{"compound": "ZnCdGe4O10", "space_group": "Amm2", "method": "DFT (PBEsol)", "lattice constant a [Å]": 10.10, "lattice constant b [Å]": 3.573, "lattice constant c [Å]": 10.01, "density [g/cm³]": 5.773, "mean distance to the nearest neighbour [Å]": 1.888, "shortest distance from Zn to its first shell of neighbours [Å]": 1.945}
{"compound": "sodium iron trifluoride", "space_group": "Cmcm", "system": "spins alternating (001) planes", "method": "DFT (PBE)", "lattice constant a [Å]": 3.157, "lattice constant b [Å]": 10.40, "lattice constant c [Å]": 7.468, "density [g/cm³]": 3.678, "mean distance to the nearest neighbour [Å]": 2.138, "lab value": "NaFeF3 (Cmcm): a = 3.138, b = 10.209, c = 7.459 Å (on the paper's own axes)"}